Computed values

- Al<sub>2</sub>Zn<sub>3</sub>S<sub>5</sub>Se in R3: r2SCAN computed widest gap near the Fermi level 2.921 eV, computed gap between filled and empty levels 2.921 eV
- Al<sub>2</sub>GaIn<sub>4</sub>As<sub>7</sub> in P1, neutral Al on the As site (site 7 of 7), supercell size: 28 atoms: mBEEF (remark: doubtful: the moment doesn't fit the electron count, so bands are partly filled on this k-mesh) computed widest gap near the Fermi level 0.371 eV, computed gap between filled and empty levels 0.000 eV
- Al<sub>3</sub>GaIn<sub>4</sub>P<sub>8</sub> in Pm, substitutional Zn impurity at the Al site (site 3 of 3), site fraction 1/6: HSE06 computed widest gap near the Fermi level 1.922 eV, computed gap between filled and empty levels 0.000 eV
- wurtzite beryllium oxide, substitutional Ge impurity at the Be site, site fraction 1/36: r2SCAN computed widest gap near the Fermi level 4.055 eV, computed gap between filled and empty levels 4.055 eV [experiment: undoped BeO (wurtzite, P63mc): band gap = 10.6 eV]
- BeTe in F-43m, S substituting for Te, 6.25% S: r2SCAN+D3(BJ) computed widest gap near the Fermi level 2.281 eV, computed gap between filled and empty levels 2.281 eV [experiment: undoped BeTe (F-43m): band gap = 2.8 eV]
- ilmenite-type zinc metagermanate in R-3, substitutional Co impurity at the Zn site, dopant: Co, 25%: WC (remark: doubtful) computed widest gap near the Fermi level 0.648 eV
- behoite (BeH<sub>2</sub>O<sub>2</sub>), substitutional P impurity at the O site (site 2 of 2), site fraction 1/16: HISS (remark: doubtful: the cell isn't fully relaxed) computed widest gap near the Fermi level 3.022 eV, computed gap between filled and empty levels 3.022 eV, net spin moment of the cell 1 μB, largest spin moment on one atom 0.116 μB
- InGa4P4As in Imm2: LDA computed widest gap near the Fermi level 0.827 eV, computed gap between filled and empty levels 0.827 eV
- BaSb<sub>2</sub>Al<sub>2</sub>O<sub>7</sub> in R32, substitutional Ga impurity at the Al site, site fraction 1/8: r2SCAN+D3(BJ) computed widest gap near the Fermi level 3.733 eV, computed gap between filled and empty levels 3.733 eV
- RbCaH<sub>3</sub> (rubidium calcium hydride) in Pm-3m: BLYP computed widest gap near the Fermi level 3.460 eV, computed gap between filled and empty levels 3.460 eV
- LiLa2FeO6 in R-3, Y substituting for La, 1 in 8: HSE06 (remark: not the ground state) computed widest gap near the Fermi level 2.654 eV, computed gap between filled and empty levels 2.654 eV, net spin moment of the cell 12 μB, largest spin moment on one atom 2.709 μB
- K5PdO2Br in P4/mmm, Ca substituting for K (10-fold site), 1 in 20: HSE06 computed widest gap near the Fermi level 1.329 eV, computed gap between filled and empty levels 0.000 eV
- HfO<sub>2</sub> (hafnium oxide) in Pca2<sub>1</sub>: BEEF-vdW computed widest gap near the Fermi level 4.471 eV, computed gap between filled and empty levels 4.471 eV [experiment: HfO2 (phase not stated): band gap = 5.65 eV (300 K)]
- AlGa<sub>3</sub>P<sub>2</sub>As<sub>2</sub> in Pm: HISS computed widest gap near the Fermi level 2.369 eV, computed gap between filled and empty levels 2.369 eV
- Pb<sub>4</sub>S<sub>3</sub>Se in Cmmm, substitutional P impurity at the S site (site 3 of 3), site fraction 1/12: HSE06 computed widest gap near the Fermi level 0.597 eV, computed gap between filled and empty levels 0.000 eV
- chalcopyrite zinc silicon arsenide, substitutional Bi impurity at the As site, site fraction 1/16: B3PW91 computed widest gap near the Fermi level 1.951 eV, computed gap between filled and empty levels 1.951 eV [experiment: undoped ZnSiAs2 (I-42d): band gap = 1.74 eV]
- Ga<sub>6</sub>PAs<sub>5</sub> in P31m, neutral As monovacancy (site 1 of 2), supercell size: 36 atoms: PBEsol+D3(BJ) computed widest gap near the Fermi level 0.271 eV, computed gap between filled and empty levels 0.000 eV
- TlMgO<sub>6</sub>I in P312, neutral Mg self-interstitial, supercell size: 27 atoms: mBJ computed widest gap near the Fermi level 1.812 eV, computed gap between filled and empty levels 0.000 eV
- LaBaNO in Pca2<sub>1</sub>: r2SCAN0 computed widest gap near the Fermi level 2.879 eV, computed gap between filled and empty levels 2.879 eV
- AgNCO in R-3, substitutional Co impurity at the Ag site, dopant: Co, 8.33%: HSE06 computed widest gap near the Fermi level 2.855 eV, computed gap between filled and empty levels 2.855 eV, net spin moment of the cell 2 μB, largest spin moment on one atom 1.926 μB
- SrB<sub>2</sub>S<sub>4</sub> in Cc, substitutional Bi impurity at the S site (site 2 of 4), site fraction 1/24: HSE06 computed widest gap near the Fermi level 1.640 eV, computed gap between filled and empty levels 1.640 eV, net spin moment of the cell 1 μB
- InHg<sub>2</sub>CsTe<sub>4</sub> in I222, neutral Hg self-interstitial, supercell size: 32 atoms: r2SCAN+D3(BJ)-ATM computed widest gap near the Fermi level 1.766 eV, computed gap between filled and empty levels 1.766 eV
- ReOCl4 in I4, P substituting for O, 1 in 5: TASK computed widest gap near the Fermi level 1.061 eV, computed gap between filled and empty levels 1.061 eV
- TiBaLi<sub>2</sub>O<sub>4</sub> in I-42m: r2SCAN computed widest gap near the Fermi level 5.099 eV, computed gap between filled and empty levels 5.099 eV